Calculated properties

Formula & Space group & lab value & Functional & Formation energy from the elements [eV per atom] \\
\hline
Mg$_2$Si & Fm$\bar{3}$m & formation enthalpy -67 kJ/mol & GGA-PBE & -0.15 \\
Mo$_3$K$_2$O$_{10}$ & C2/c & - & r2SCANh & -2.17 \\
cubic Laves phase Ir$_2$Y & - & formation enthalpy -178 kJ/mol (give or take 0.029, by direct-synthesis calorimetry) & vdW-DF2 & -0.91 \\
rhombohedral B$_4$C & - & formation enthalpy -71.1 kJ/mol (298.15 K) & LAK & -0.04 \\
Th$_3$N$_4$ & R$\bar{3}$m & formation enthalpy -1298 kJ/mol (298 K) & r2SCAN-L & -1.80 \\
Cu$_{12}$Sb$_4$S$_{13}$ & I$\bar{4}$3m & formation enthalpy -929 kJ/mol (at 298 K, by electromotive force measurements) & revPBE & -0.19 \\
Heusler AlHfNi$_2$ & - & formation enthalpy -232.8 kJ/mol (high-temperature direct synthesis calorimetry) & vdW-DF2 & -0.63 \\
Ga$_3$Nb$_5$ & I4/mcm & formation enthalpy -212 kJ/mol (powder, high-temperature direct synthesis calorimetry) & GGA-PBE & -0.34 \\